Be4NaAs3 in P4/mmm
functional: HSE06
cell volume per atom: 16.3 Å3/atom

PbAg2Te3 in Cmc2_1
functional: SevenNet-0 (machine-learned potential)
cell volume per atom: 36.4 Å3/atom

Ag3SF2 in Immm
functional: PBEsol
cell volume per atom: 15.5 Å3/atom

ZrU2 in P6/mmm
functional: PET-OMat-S (machine-learned potential)
cell volume per atom: 21.0 Å3/atom

SnBa6SiO2 in P4/mmm
functional: r2SCAN
cell volume per atom: 31.7 Å3/atom

PtCo4Ir3 in P4mm
functional: PBEsol
cell volume per atom: 12.4 Å3/atom

AlZr3Se in Cmcm
functional: HSEsol
cell volume per atom: 20.8 Å3/atom

Ag7Ge in Fm-3m
functional: PBEsol
cell volume per atom: 16.7 Å3/atom

WNb3S7Te in Pm, at 3 GPa
functional: rev-vdW-DF2
cell volume per atom: 19.0 Å3/atom

NiKO6I in P312, -1.2% [0001] uniaxial strain
functional: vdW-DF-C09
cell volume per atom: 14.5 Å3/atom

Mn6S4SeTe in Cm, +1.5% [001] uniaxial strain
functional: HSE06
remark: not the ground state
cell volume per atom: 25.1 Å3/atom

CaRb2Se2O8 in R-3m
functional: HSE06
cell volume per atom: 16.0 Å3/atom

anatase TiO2 in I4_1/amd
functional: optB88-vdW
cell volume per atom: 11.6 Å3/atom
measured: volume 11.17 Å³/atom (diffraction)

Lu2SSe2 in C2/m, Immm atomic arrangement
functional: HSE06
cell volume per atom: 26.3 Å3/atom

Ga2TeS in P-6m2, ordered, space group P3m1, 0% unlike pairs
functional: r2SCAN+D3(BJ)
cell volume per atom: 25.7 Å3/atom

SnTi4C2Se in P-6m2, pressure: 5 GPa
functional: r2SCAN
cell volume per atom: 13.8 Å3/atom